First-principles data

crystal & symmetry & system & method & remark & result & observed \\
\hline
chalcopyrite ZnSiAs2 & I-42d & Ga substituting for Si, 25% Ga & LDA & - & computed largest eigenvalue gap in the neighborhood of the Fermi level 0.914 eV; computed E$_{LUMO}$ − E$_{HOMO}$ 0.000 eV & undoped ZnSiAs2 (I-42d): band gap 1.7 eV \\
In$_{6}$PSb$_{5}$ & Pmm2 & - & PBEsol & - & volume 33.0 Å3/atom & - \\
Cu3Ge & P63/mmc & - & MS2 & - & electronic density of states near the Fermi level (within about 0.4 eV) 0.270 states/eV per atom & - \\
PdAuSnSb & P3m1 & (11-20) surface, 6.3 Å film & r²SCAN+SOC & - & work function φ 4.57 eV & - \\
BaH4O2Br2 & C2/c & (001) surface, 11.4 Å film & PBEsol & - & computed lowest direct bandgap 4.477 eV & - \\
Y4FeGe8 & Pmm2 & neutral Ge interstitial, 26-atom cell & PBEsol & - & electronic density of states near the Fermi level (within about 0.4 eV) 0.506 states/eV per atom; spin polarisation of the electronic states near the Fermi level -7.07 %; net spin magnetization integrated over the cell 1.218 Bohr magnetons; largest local magnetic moment (spin contribution) 0.510 Bohr magnetons & - \\
In$_{5}$N$_{2}$PAs$_{2}$ & Imm2 & neutral missing In atom (VIn) (next to 3 N), 30-atom host supercell & r²SCAN & - & largest displacement magnitude among host-lattice atoms 0.481 Å & - \\
Sc$_{2}$SeS (11$\bar{2}$0) & R3m & t$_{film}$ = 10.9 Å & WC & - & work function φ 3.26 eV & - \\
scandium iodide (ScI$_{3}$) & - & substitutional Ti impurity at the Sc site (TiSc) in a sheet, 1 out of 8 & PBEsol & - & net spin magnetization integrated over the cell 1 Bohr magnetons; largest local magnetic moment (spin contribution) 0.880 Bohr magnetons & - \\
ZrPtSSe3 & Pm & sheet, 1 layer & r²SCAN+D3(BJ)-ATM & - & cleavage energy E$_{cl}$ 0.31 J m⁻² & - \\
Sr$_{2}$Pt$_{4}$Ga$_{3}$Sb & P$\bar{4}$m2 & neutral missing Pt atom (VPt) (site 1 of 3), 30-site supercell, all Δμ = 0 relative to the elemental phases & HSE06 & doubtful: it includes the strain energy of another functional's geometry & defect formation energy 1.41 eV & - \\
Mg$_{3}$Au & P6$_{3}$cm & substitutional In impurity at the Au site (InAu), 1 out of 6 & LDA & - & electronic density of states near the Fermi level (within about 0.4 eV) 0.276 states/eV per atom & - \\